Calculated properties

## SrAl2TiO6 (R32)
rev-vdW-DF2+U results
me*: 1.23 m₀

## O2Si (#141)
MACE-MPA-0 (machine-learned potential) results
E_f: -2.72 eV/atom
experiment: O2Si (alpha, P3121): formation enthalpy -910.94 kJ/mol (298 K)

## SnHfO4 (P-421m), +3% uniaxial strain along [110], other dimensions held
DFT-r2SCAN results
mean nearest-neighbour distance: 2.082 Å
shortest O nearest-neighbour distance: 2.065 Å
distance from oxygen to the furthest atom in its first coordination sphere: 2.130 Å

## MgS3Zn2 (#156)
MACE-MPA-0 (machine-learned potential) results
E_f: -1.01 eV/atom

## GaIn2N4Sc (#156), under biaxial strain of -1.2% in the (0001) plane
CHGNet 0.3.0 (machine-learned potential) results
strain energy: 2.027 meV/atom
average in-plane stress (tensile positive): -1.845 GPa

## AsGa7Sb6 (#160)
DFT (LDA) results
mean density of states in a window of roughly ±0.4 eV centred on EF: 0.039 states/eV per atom

## matlockite-type BaFCl (P4/nmm)
DFT (LDA) results
V/N: 21.7 Å^3/atom
experiment: volume 23.25 Å³/atom (diffraction)

## O6RuSr2Ti (#127), under biaxial strain of -2% in the (001) plane
WC results
magnetic moment per atom: 0.11 μB per atom

## Al2Ga2PSb3 (Amm2), at 0.5 GPa
DFT-PBEsol results
a-axis length: 4.210 Å
unit-cell parameter b: 8.425 Å
unit-cell edge length c: 11.90 Å
theoretical density: 4.639 g/cm³
mean nearest-neighbour distance: 2.516 Å
shortest P nearest-neighbour distance: 2.422 Å

## GaO6Sc3 (#146)
DFT (LDA) results
remark: doubtful: it includes the strain energy of another functional's geometry
E_f: -3.43 eV/atom

## orthorhombic GeSe
r2SCAN+rVV10 results
theoretical band-gap energy: 1.03 eV
experiment: band gap 1.1 eV (orthorhombic, indirect)

## S (#154), under biaxial strain of +1.5% in the (0001) plane
PBEsol+D3 results
V/N: 22.2 Å^3/atom
experiment: unstrained S (Fddd): volume 25.32 Å³/atom (diffraction)

## zinc-blende ZnS (F-43m), +0.5% biaxial strain in the (001) plane
HSE06@PBE results
theoretical band-gap energy: 3.36 eV
experiment: unstrained ZnS (β, F-43m): band gap 3.6 eV (0 K)

## GeSeSnTe (#99)
DFT-PBEsol results
a-axis length: 4.188 Å
unit-cell edge length c: 6.142 Å
theoretical density: 6.133 g/cm³
mean nearest-neighbour distance: 2.776 Å

## WVO4 (P2/m), -0.75% uniaxial strain along [001]
DFT-PBE results
magnetic moment per atom: 0.00 μB per atom

## InN4Sc2Y (#119), (001) in-plane biaxial strain of +2%, no out-of-plane cell relaxation
DFT-PBE results
mean nearest-neighbour distance: 2.277 Å
shortest Y nearest-neighbour distance: 2.389 Å
distance from yttrium to the furthest atom in its first coordination sphere: 2.416 Å

## Ga2SeTe2, 2D sheet, keeping the Sb2SeTe2 lattice
DFT-r2SCAN results
mean density of states in a window of roughly ±0.2 eV centred on EF: 0.551 states/eV per atom

## B4CoFe3 (#6)
DFT-r2SCAN results
magnetic moment per atom: 0.67 μB per atom

## As, sheet
rev-vdW-DF2 results
EA: 3.97 eV

## Hf2S3Se (P3m1), at 2 GPa
PBE+D3(BJ) results
volumetric change: -4.618 %

## tetragonal O2Zr, uniaxial strain ε = -0.5% along [001]
DFT-PBE results
remark: doubtful
harmonic mean of the directional hole effective masses: 1.503 m₀

## tetragonal YC2 (I4/mmm), +1% biaxial strain in the (100) plane
DFT (LDA) results
theoretical band-gap energy: 0.00 eV
experiment: unstrained YC2 (CaC2 type (C11a), body-centred tetragonal, I4/mmm): band gap 0 eV (a metal, no gap)

## Br2CdGeO2 (#25)
DFT (LDA) results
V/N: 18.1 Å^3/atom

## InS, 2D sheet
rev-vdW-DF2 results
lowest zone-center optical phonon frequency (negative if imaginary): 46.28 1/cm